formula  space group  expt.  functional  mean atomic volume [Å3/atom]
ilmenite-type MnGeO3  -  MnGeO3 (Pbca): volume = 12.20 Å³/atom (diffraction)  r2SCAN+U  10.5
monoclinic TaNbO5  C2  -  DFT-r2SCAN  12.0
tetragonal AgCuZnSiS4  I-4  -  DFT-HSE06  19.7
tetragonal Sr29Pb2La2Cr31O128  I-4  -  DFT-PBEsol  13.7
orthorhombic RuSeS  Pmn2_1  -  DFT-r2SCAN  16.9
monoclinic Ba3Sr9Bi4I4Br8  C2  -  DFT-HSE06  43.2
orthorhombic NbGaGe  Fdd2  -  r2SCAN+rVV10  16.1
Cs2PtTe2S  P1  -  r2SCAN+rVV10  35.5
monoclinic RbTi6N8  P2_1/m  -  DFT-r2SCAN  12.4
ZnBe4O5  Cmc21  -  DFT-r2SCAN  7.7
PbO2  Pm  PbO2 (P42/mnm): volume = 13.87 Å³/atom (diffraction)  DFT-r2SCAN  16.0
tetragonal NaBaAgSiO4  I-4  -  DFT-r2SCAN  14.4